crystal	space group	system	lab value	theory	result
gamma-GaSe	R3m	+1% biaxial strain in the (0001) plane	unstrained GaSe (P63/mmc): volume = 24.24 Å³/atom (diffraction)	PBE+D3(BJ)	average volume per atom 24.9 Å^3/atom
RbOH	Cmcm, #63	shear strain of +3% between the [010] and [001] directions	-	LDA	computed bandgap 3.35 eV
InN	F-43m	-	density = 6.97 g/cm³ (cubic, X-ray), a = 4.98 Å (3C, 298 K)	GGA-PBEsol	ρ 6.936 g/cm³; average nearest-neighbor distance 2.156 Å; unit-cell parameter a 4.978 Å; average distance from the In site to its 4 nearest neighbors 2.156 Å
TiS2	-	ultrathin sheet	-	LDA	vacuum work function 5.96 eV